Simulation summary

Task: estimate the PW91 result for cubic Mg1 Ru2 in Fd-3m, cubic.
Answer: near-Fermi-level density of states (DOS, window half-width ≈ 0.2 eV) 1.328 states/eV per atom

Q: What does DFT (PBEsol) give for tetragonal Li1 P1 S4 Zn1 in I-4, tetragonal (under 4.5 GPa)?
A: The frequency of the lowest Γ-point optical mode (negative values denote imaginary frequencies) is 84.53 cm-1, the average κL at 300 K is 3.488 W/(m K), the phonon thermal conductivity κph in the plane normal to c at 300 K is 3.228 W/(m K), the lattice thermal conductivity κL along c at 300 K is 4.008 W/(m K) and the κl,avg (300 K, no isotope scattering) is 3.509 W/(m K).

Experiment gives LiH (B1, Fm-3m) at ambient pressure a C11 of 67.2 GPa (single crystal, 298 K). Experiment gives LiH (Fm-3m) at ambient pressure a shear modulus of 35.6 GPa (powder, ultrasonic pulse-echo), a Young's modulus of 77.6 GPa (polycrystal, 298 K, 7Li isotope, ultrasound), a C12 of 15 GPa (single crystal, 298 K, natural Li isotopes, adiabatic) and a C44 of 45.01 GPa (single crystal, 298 K, natural Li isotopes, adiabatic).
Q: What does DFT-LDA give for rocksalt LiH (under 20 GPa)?
A: The Voigt–Reuss–Hill shear modulus is 83.46 GPa, the VRH Young's modulus is 196.2 GPa, the stiffness matrix element C11 is 246.3 GPa, the stiffness matrix element C12 is 27.88 GPa and the stiffness matrix element C44 is 69.65 GPa.

Q: What does DFT (PBEsol) give for GaAl2N3 in I-4m2?
A: The hole conductivity effective mass (directional harmonic mean) is 0.570 mₑ.